DFT results

When Hg_Au in Ba₂AuInO₄ [P4/mmm, #123] (sublattice concentration 1/4) is calculated with HLE17, the net spin moment of the cell is 0.999 μB and the largest spin moment on one atom is 0.222 μB.
When Cu_Ni in TiRuNiAl [F4̄3m, #216] (sublattice concentration 1/8) is calculated with mBEEF (remark: doubtful: it includes the strain energy of another functional's geometry), the substitution energy is 0.82 eV.
We ran PBEsol on MgY2S4 [Cmc21] and found that its lattice constant a is 3.749 Å, its lattice constant b is 12.35 Å and its lattice constant c is 12.71 Å.
When As_N (site 2 of 2) in orthorhombic magnesium germanium nitride (sublattice concentration 1/16) is calculated with MS2, the calculated widest gap near the Fermi level is 2.222 eV and the calculated gap between filled and empty levels is 2.222 eV. As measured, MgGeN2 (Pna21) has a band gap of 4.28 eV (film, optical transmittance).
When Mg₄Pt₄ZnIn₃ [P4̄3m, #215] is calculated with r²SCAN+D3(BJ)-ATM, the density of states within about 0.4 eV of the Fermi level is 0.400 states/eV per atom.
We ran r2SCAN on the (010) surface of Pb2HgS2I2 [C2/m] (6.6 Å film) and found that its ionization energy is 5.71 eV.
When neutral Vac_P in indium monophosphide (supercell of 32 atoms) is calculated with r2SCAN, the calculated widest gap near the Fermi level is 1.043 eV and the calculated gap between filled and empty levels is 0.000 eV. Experiment gives undoped InP (cubic (-43m), F-43m) a band gap of 1.35 eV.
When neutral Vac_Sb (site 2 of 7) in Ga₆AlSb₇ [Cm, #8] (42-atom supercell, elemental reference states) is calculated with LDA (remark: doubtful: it includes the strain energy of another functional's geometry), the formation energy is 3.11 eV.
We ran TASK on N_O in Ba₂IrO₄ [P4/mmm, #123] (sublattice concentration 1/16) (remark: not the ground state) and found that its net spin moment of the cell is 8.988 μB and its largest spin moment on one atom is 1.747 μB.
When the (010) surface of Mg6Pd5Sn [Immm] (10.0 Å film) is calculated with r2SCAN, the mean distance to the nearest neighbour is 2.700 Å, the distance between the film's outermost nuclei is 9.703 Å and the shortest distance between two atoms is 2.629 Å.
When RuRh4Pt7 [P-3m1] is calculated with WC+SOC, the density of states within about 0.4 eV of the Fermi level is 1.456 states/eV per atom.
When FePt2Mn [Cmmm] is calculated with PBEsol, the density of states within about 0.4 eV of the Fermi level is 1.094 states/eV per atom, the spin polarisation near the Fermi level is -7.84 %, the shear modulus (Hill average) is 91.82 GPa, the Young's modulus (Hill average) is 237.3 GPa, the largest spin moment on one atom is 3.158 μB and the Poisson's ratio (Hill average) is 0.292.